SevenNet-l3i5 (machine-learned potential) run on tetragonal Co3Al4 (I4/mmm) finished: C44 = 95.80 GPa, Poisson's ratio (Voigt–Reuss–Hill average) = 0.383, longitudinal sound speed in the polycrystalline material = 6.503 km s⁻¹, transverse acoustic velocity v_T in polycrystalline form = 2.834 km s⁻¹, Debye characteristic temperature from elastic data = 411.0 K
SevenNet-0 (machine-learned potential) run on tetragonal Hf2Rh (I4/mmm) finished: C44 = 14.05 GPa, Poisson's ratio (Voigt–Reuss–Hill average) = 0.434, longitudinal sound speed in the polycrystalline material = 3.721 km s⁻¹, transverse acoustic velocity v_T in polycrystalline form = 1.270 km s⁻¹, Debye characteristic temperature from elastic data = 161.3 K [lab value: Hf2Rh (Ti2Ni type, Fd-3m): Debye temperature = 178 K (calorimetric, annealed 2 h at 1300 °C, low-temperature specific heat)]
MACE-MPA-0 (machine-learned potential) run on wakefieldite (YVO4) finished: C44 = 41.51 GPa, Poisson's ratio (Voigt–Reuss–Hill average) = 0.340, longitudinal sound speed in the polycrystalline material = 6.946 km s⁻¹, transverse acoustic velocity v_T in polycrystalline form = 3.423 km s⁻¹, Debye characteristic temperature from elastic data = 475.3 K [lab value: C44 = 48.2 GPa (zircon, 300 K, ultrasonic); YVO4 (I41/amd): Poisson's ratio = 0.33 (single crystal, Nd-doped)]
PET-OMat-S (machine-learned potential) run on trigonal V3Mo2Cr4 (P-3m1) finished: C44 = 99.54 GPa, Poisson's ratio (Voigt–Reuss–Hill average) = 0.344, longitudinal sound speed in the polycrystalline material = 6.481 km s⁻¹, transverse acoustic velocity v_T in polycrystalline form = 3.158 km s⁻¹, Debye characteristic temperature from elastic data = 448.5 K
SevenNet-0 (machine-learned potential) run on rhombohedral SbGaCl6 (R-3) finished: C44 = 19.45 GPa, Poisson's ratio (Voigt–Reuss–Hill average) = 0.142, longitudinal sound speed in the polycrystalline material = 3.362 km s⁻¹, transverse acoustic velocity v_T in polycrystalline form = 2.171 km s⁻¹, Debye characteristic temperature from elastic data = 237.3 K
SevenNet-l3i5 (machine-learned potential) run on hexagonal Zr4GaSiC2 (P-6m2) finished: C44 = 85.77 GPa, Poisson's ratio (Voigt–Reuss–Hill average) = 0.279, longitudinal sound speed in the polycrystalline material = 6.203 km s⁻¹, transverse acoustic velocity v_T in polycrystalline form = 3.433 km s⁻¹, Debye characteristic temperature from elastic data = 445.1 K
GFN1-xTB (tight binding) run on trigonal Ga2In4P5As (P3m1) finished: C44 = 24.65 GPa, Poisson's ratio (Voigt–Reuss–Hill average) = 0.320, empirically predicted hardness H_V = 4.126 GPa, longitudinal sound speed in the polycrystalline material = 4.745 km s⁻¹, transverse acoustic velocity v_T in polycrystalline form = 2.441 km s⁻¹, Debye characteristic temperature from elastic data = 278.3 K
PBEsol run on cubic Co7Ag (Fm-3m) finished: C44 = 145.4 GPa, maximum local spin moment = 1.682 μB, Poisson's ratio (Voigt–Reuss–Hill average) = 0.304, longitudinal sound speed in the polycrystalline material = 6.026 km s⁻¹, transverse acoustic velocity v_T in polycrystalline form = 3.197 km s⁻¹, Debye characteristic temperature from elastic data = 475.2 K
EAM (force field) run on hexagonal PtNi5 (P-62m) finished: C44 = 60.20 GPa, Poisson's ratio (Voigt–Reuss–Hill average) = 0.335, longitudinal sound speed in the polycrystalline material = 4.880 km s⁻¹, transverse acoustic velocity v_T in polycrystalline form = 2.431 km s⁻¹, Debye characteristic temperature from elastic data = 363.0 K
PET-OMat-S (machine-learned potential) run on tetragonal V6Ga2C (P4/mmm) finished: C44 = 93.28 GPa, Poisson's ratio (Voigt–Reuss–Hill average) = 0.336, longitudinal sound speed in the polycrystalline material = 6.335 km s⁻¹, transverse acoustic velocity v_T in polycrystalline form = 3.148 km s⁻¹, Debye characteristic temperature from elastic data = 448.1 K
MACE-MPA-0 (machine-learned potential) run on rhombohedral Ti3V3Ir2 (R32) finished: C44 = 63.01 GPa, Poisson's ratio (Voigt–Reuss–Hill average) = 0.336, longitudinal sound speed in the polycrystalline material = 5.095 km s⁻¹, transverse acoustic velocity v_T in polycrystalline form = 2.533 km s⁻¹, Debye characteristic temperature from elastic data = 348.8 K
PET-OMat-S (machine-learned potential) run on Ta8Si (I4/mmm) (remark: doubtful: the cell is unstable against strain in DFT) finished: C44 = 75.38 GPa, Poisson's ratio (Voigt–Reuss–Hill average) = 0.383